First-principles data

Compound; Symmetry; System; Method; Volume [Å³/atom]; measured
ordered In₀.₆Al₀.₄Sb; I4̄m2; -; DFT (PBE); 34; -
MoAsBr; P-6m2; -; rev-vdW-DF2; 20; -
Sb2SeTe2; R3m; +0.5% uniaxial strain along [1-100]; PET-MAD-S 1.6+D3(BJ) (machine-learned potential); 31; unstrained Sb2SeTe2 (R-3m): volume 30.32 Å³/atom (302 K, diffraction)
bcc nickel; -; -; CHGNet 0.3.0 (machine-learned potential); 11; Ni (Fm-3m): volume 10.94 Å³/atom (diffraction)